DFT results

Heusler HfPd$_2$Al, 16 GPa; PET-OMAD-S (machine-learned potential); polycrystalline longitudinal sound velocity: 4.882 km s⁻¹; isotropic aggregate V$_S$: 1.790 km s⁻¹; θ$_D$ from elastic constants: 246.8 K; vs experiment: HfPd2Al (Fm-3m) at ambient pressure: Debye temperature 182 K (polycrystal, calorimetric, T³ term of the low-temperature heat capacity)
rock-salt NaBr, 4 GPa; PET-OMAD-S (machine-learned potential); polycrystalline longitudinal sound velocity: 4.016 km s⁻¹; isotropic aggregate V$_S$: 2.117 km s⁻¹; θ$_D$ from elastic constants: 248.6 K; vs experiment: NaBr (Fm-3m) at ambient pressure: transverse speed of sound 1.89 km/s (at 298 K), Debye temperature 225 K (measured at about half the Debye temperature); NaBr (rock salt, Fm-3m) at ambient pressure: longitudinal speed of sound 3.357 km/s (298 K, Hill average of single-crystal elastic constants, ultrasonic pulse)
BeTe (F-43m), at 4 GPa; PET-OMAD-S (machine-learned potential); polycrystalline longitudinal sound velocity: 4.859 km s⁻¹; isotropic aggregate V$_S$: 2.736 km s⁻¹; θ$_D$ from elastic constants: 329.3 K
cubic HfNb$_3$C$_4$ (Pm$\bar{3}$m, No. 221); DFT-LDA; polycrystalline longitudinal sound velocity: 8.046 km s⁻¹; isotropic aggregate V$_S$: 4.840 km s⁻¹; θ$_D$ from elastic constants: 715.6 K